compound & symmetry & system & theory & remark & calculated minimum vertical band gap [eV] & measured \\
\hline
TaSbO5 & Pm & at 12 GPa & HSE06 hybrid DFT & - & 4.706 & - \\
K2TaNbO6 & Pm & - & optB88-vdW & - & 2.322 & - \\
HfZr3O8 & P-4m2 & +1.8% shear strain between [110] and [001] & HSE06@PBE & - & 6.185 & - \\
Ga2PAs & Pmn2_1 & +2% biaxial strain in the (001) plane & GW (G0W0 from PBE) & - & 1.578 & GaP0.5As0.5 (alloy, F-43m): smallest direct gap 2.04 eV (polycrystal, 1e+17 carriers per cm³, 300 K, electroreflectance) \\
SnBrI & - & 2D sheet, on the lattice of PbBrI & DFT (PBE) & - & 2.621 & - \\
CsLi2Sb & Fm-3m & - & GW (G0W0 from LDA) & - & 1.750 & - \\
CdHgZn2S4 & P3m1 & +1% biaxial strain in the (0001) plane & HSE06@PBE & - & 1.627 & - \\
alpha-aluminum(III) oxide & - & - & DFT (PBEsol) & - & 5.707 & band gap 8.8 eV \\
Pb2TiSnO6 & P4mm & +1% biaxial strain in the (001) plane & LAK & - & 2.459 & - \\
lithium metaniobate & R3m & - & PW91 & - & 3.512 & LiNbO3 (R3c): smallest direct gap 3.9 eV (single crystal, 298 K, direct transition) \\
indium(II) sulfide & P6_3/mmc & - & HSE06@PBE & - & 1.524 & InS (orthorhombic, Pnnm): smallest direct gap 2.58 eV (single crystal, 10 K, optical absorption) \\
ZnBiSbTe4 & - & 2D sheet & HSE06 hybrid DFT & - & 1.204 & - \\
BaAl2SnO6 & R32 & at 3 GPa & DFT (PBEsol) & - & 0.296 & - \\
Hf3ZrSe8 & C2/m & - & HSE06@PBE & doubtful: the step to a band edge, which was taken from another method's bands, may not hold here & 1.089 & - \\
antifluorite dipotassium monoxide & - & +1.6% uniaxial strain along [111], other dimensions held & PBE0@PBE & - & 4.476 & - \\
NaSrP & P-62m & - & HSE06@PBE & - & 1.995 & - \\
In4AlGaN6 & Cm & - & r2SCAN meta-GGA & - & 0.798 & - \\
ZrTiO4 & I-4m2 & +4.5% biaxial strain in the (001) plane, other dimensions held & HSE06 hybrid DFT & - & 3.555 & unstrained ZrTiO4 (alloy, Pbcn): band gap 3.65 eV (diffuse reflectance at room temperature) \\
SiGe & R-3m & +0.75% biaxial strain in the (0001) plane & HSE06 hybrid DFT & - & 1.119 & - \\
sodium tetrachlorobismuthate & - & 2D sheet, +4% biaxial strain in its plane & HSE06@PBE & - & 3.842 & - \\
InAl3Se6 & Cm & - & HSE06@PBE & - & 1.502 & - \\
Mo4SSe7 & Cm & +1.6% biaxial strain in the (100) plane & PBE0@PBE & - & 2.364 & - \\
dicesium telluride & P6_3/mmc & - & HSE06@PBE & - & 2.395 & Cs2Te (Pnma): band gap 3.3 eV \\
InNbO2S2 & P2_1 & +1.6% biaxial strain in the (001) plane & HSE06@PBE & - & 2.933 & - \\